Computed values

Calculations on rhombohedral InGa₃Sb₂As₂ [R3m, no. 160] with PET-OMat-S (machine-learned potential) (remark: without LO-TO splitting) yield a highest zone-center phonon of 239 cm-1.
Calculations on RbYS2 [P63/mmc] (+2.25% biaxial strain in the (10-10) plane, other dimensions held) with HSE06 hybrid DFT (remark: without LO-TO splitting) yield a highest zone-center phonon of 305 cm-1.
Calculations on tetragonal yttrium iron gallium carbide (YFe₂Ga₂C) [P4/mmm, no. 123] (-3% biaxial strain parallel to (001)) with r2SCAN meta-GGA (remark: without LO-TO splitting) yield a highest zone-center phonon of 650 cm-1.
With PET-OMat-S (machine-learned potential), we obtain for rhombohedral magnesium hafnium oxide (MgHfO₃) [R3̄, no. 148] (remark: without LO-TO splitting) a highest zone-center phonon of 648 cm-1.
Calculations on monoclinic Ag₃SbS₂Te₂ [C2, no. 5] with GGA-PBEsol (remark: without LO-TO splitting) yield a highest zone-center phonon of 304 cm-1.
Calculations on rhombohedral silver thallium selenide (AgTlSe₂) [R3̄m, no. 166] (+2.4% (112̄0) biaxial strain, out-of-plane dimension fixed) with r2SCAN meta-GGA (remark: without LO-TO splitting) yield a highest zone-center phonon of 113 cm-1.
Calculations on Sc6Sn2SiTe3 [C2/m] (at 1 GPa) with r2SCAN meta-GGA (remark: without LO-TO splitting) yield a highest zone-center phonon of 300 cm-1.
Calculations on monoclinic In₂Ge₂O₇ with GGA-PBEsol (remark: without LO-TO splitting) yield a highest zone-center phonon of 979 cm-1.
With BEEF-vdW, we obtain for hexagonal chromium sulfide (CrS) [P6₃/mmc, no. 194] (remark: not the ground state; without LO-TO splitting) a highest zone-center phonon of 262 cm-1.
Experimentally, BeSe (F-43m) has a highest zone-centre phonon of 501 cm⁻¹ (film, Raman scattering). With GGA-PBEsol, we obtain for B3 BeSe (remark: without LO-TO splitting) a highest zone-center phonon of 509 cm-1.
Calculations on A15 V₃Sn with GAM (remark: without LO-TO splitting) yield a highest zone-center phonon of 276 cm-1.
With PET-MAD-S 1.6 (machine-learned potential), we obtain for tetragonal Ta-Ir-Cu compound TaIr₂Cu [I4/mmm, no. 139] (+1.6% biaxial strain parallel to (001)) (remark: without LO-TO splitting) a highest zone-center phonon of 184 cm-1.
Calculations on tetragonal ordered Cd₀.₅Zn₀.₅O [I4̄2d, no. 122] with MACE-MPA-0 (machine-learned potential) (remark: without LO-TO splitting) yield a highest zone-center phonon of 481 cm-1.
Calculations on Ru5Pt3 [P-6m2] with GGA-PBEsol (remark: without LO-TO splitting) yield a highest zone-center phonon of 272 cm-1.
Calculations on trigonal nickel rhenium oxide (NiRe₂O₈) [P3̄m1, no. 164] (+3% biaxial strain parallel to (0001)) with r2SCAN+rVV10 (remark: without LO-TO splitting) yield a highest zone-center phonon of 1027 cm-1.
With HSE06 hybrid DFT, we obtain for tetragonal CaZn₂GeSi [I4̄m2, no. 119] (remark: without LO-TO splitting) a highest zone-center phonon of 248 cm-1.
Calculations on orthorhombic magnesium cadmium zinc sulfide (MgCd₂Zn₂S₅) [Imm2, no. 44] (-0.5% biaxial strain parallel to (001)) with PET-OMat-S (machine-learned potential) (remark: without LO-TO splitting) yield a highest zone-center phonon of 376 cm-1.
With GGA-PBEsol, we obtain for trigonal ordered CdSe₀.₇₅Te₀.₂₅ [P3m1, no. 156] (remark: without LO-TO splitting) a highest zone-center phonon of 191 cm-1.
With HSE06 hybrid DFT, we obtain for orthorhombic Ta-Pt compound Ta₅Pt [Cmmm, no. 65] (remark: without LO-TO splitting) a highest zone-center phonon of 189 cm-1.
With r2SCAN meta-GGA, we obtain for LiTlBr2 [Cmcm] (remark: without LO-TO splitting) a highest zone-center phonon of 341 cm-1.
Calculations on tetragonal yttrium scandium indium nitride (Y₂ScInN₄) [P4/mmm, no. 123] (-1% biaxial strain parallel to (001)) with PET-MAD-S 1.6 (machine-learned potential) (remark: without LO-TO splitting) yield a highest zone-center phonon of 485 cm-1.
With MACE-MPA-0 (machine-learned potential), we obtain for cubic niobium nickel germanide (NbNiGe) [F4̄3m, no. 216] (remark: without LO-TO splitting) a highest zone-center phonon of 225 cm-1.
Calculations on cubic lead aluminum niobium oxide (Pb₂AlNbO₆) [Fm3̄m, no. 225] with r2SCAN meta-GGA (remark: without LO-TO splitting) yield a highest zone-center phonon of 815 cm-1.
With r2SCAN meta-GGA, we obtain for orthorhombic Y-Pd-Zn-Al compound YPdZn₂Al [Imm2, no. 44] (remark: without LO-TO splitting) a highest zone-center phonon of 277 cm-1.
Measurements on MgGeO3 (R-3) find a highest zone-centre phonon of 722 cm⁻¹ (powder, Raman and infrared spectroscopy). Calculations on orthorhombic perovskite MgGeO₃ with HSE06 hybrid DFT (remark: without LO-TO splitting) yield a highest zone-center phonon of 790 cm-1.
Calculations on monoclinic Ir-Pt-Cu-Al compound Ir₂PtCuAl₂ [C2, no. 5] with GGA-PBEsol (remark: without LO-TO splitting) yield a highest zone-center phonon of 337 cm-1.
With GGA-PBEsol, we obtain for CuBS2 [I-42d] (+3% biaxial strain in the (110) plane) (remark: without LO-TO splitting) a highest zone-center phonon of 639 cm-1.
Calculations on cubic Li-Zr-Cu compound LiZrCu₄ [F4̄3m, no. 216] with GGA-PBEsol (remark: without LO-TO splitting) yield a highest zone-center phonon of 362 cm-1.
Calculations on hcp Fe [P63/mmc] (-1.5% biaxial strain in the (11-20) plane) with DFT-LDA (remark: without LO-TO splitting) yield a highest zone-center phonon of 380 cm-1.
With GGA-PBEsol, we obtain for Cd2MgSe2Te [Immm] (on the lattice of Pb2MgSe2Te) (remark: without LO-TO splitting) a highest zone-center phonon of 141 cm-1.
Calculations on rhombohedral Al₅Bi₂As₂Sb [R3m, no. 160] with r2SCAN meta-GGA (remark: without LO-TO splitting) yield a highest zone-center phonon of 360 cm-1.
Calculations on rhombohedral HgGa₄P₄Se [R3m, no. 160] (+0.75% biaxial strain parallel to (0001)) with r2SCAN meta-GGA (remark: without LO-TO splitting) yield a highest zone-center phonon of 375 cm-1.